Computed values

Within PET-OMAD-S (machine-learned potential), Y2InN3 [P-3m1] is found to have an average volume per atom of 13.7 Å3/atom. Within CHGNet 0.3.0 (machine-learned potential), anatase (titanium dioxide) (+0.8% (100) biaxial strain) is found to have an average volume per atom of 11.8 Å3/atom. In the lab, unstrained TiO2 (I41/amd) shows a volume of 11.17 Å³/atom (diffraction). Within PET-OMat-S (machine-learned potential), B1 cadmium telluride is found to have an average volume per atom of 28.9 Å3/atom. Experimentally, CdTe (F-43m) has a volume of 34.01 Å³/atom (diffraction). Within PBEsol, TaNb2VO10 [Pm] (-1% uniaxial deformation along [100]) is found to have an average volume per atom of 13.3 Å3/atom. Within MACE-MPA-0 (machine-learned potential), ZrNiGe2 [Pmn21] (+1% biaxial strain in the (010) plane) is found to have an average volume per atom of 16.5 Å3/atom. Within r²SCAN, pyrochlore Lu2Zr2O7 is found to have an average volume per atom of 12.8 Å3/atom. Within PBE, ordered NiGe0.5Si0.5 [Pmc2_1] is found to have an average volume per atom of 13.0 Å3/atom. Within GFN1-xTB (tight binding), Ga5AlP6 [Pm] (-3% (001) biaxial strain) is found to have an average volume per atom of 21.3 Å3/atom. Within PET-OMAD-S (machine-learned potential), CaAl2HfO6 [Imm2] (-1.2% uniaxial deformation along [100]) is found to have an average volume per atom of 9.8 Å3/atom. Within PBEsol, TiVSiGe [Pm] is found to have an average volume per atom of 14.1 Å3/atom. Within PBEsol, Ba2ZrTiO6 [P4/mmm] (-2% biaxial strain in the (110) plane) is found to have an average volume per atom of 13.2 Å3/atom. ordered Ta0.25Nb0.75N [Pmm2] (-1% (001) biaxial strain) was studied in PBEsol, where its average volume per atom equals 10.3 Å3/atom. Mg6ZnO7 [C2/m] (-0.5% (100) biaxial strain) was studied in PBEsol, where its average volume per atom equals 9.3 Å3/atom. ordered MoS1.5Te0.5 [Imm2] (at 6 GPa) was studied in SevenNet-0+D3(BJ) (machine-learned potential), where its average volume per atom equals 17.5 Å3/atom. Within PBE, ScSr2VO6 [P4/mmm] (at 4 GPa) is found to have an average volume per atom of 12.4 Å3/atom. Within AM05, Zn3STe2 [C222] is found to have an average volume per atom of 25.0 Å3/atom.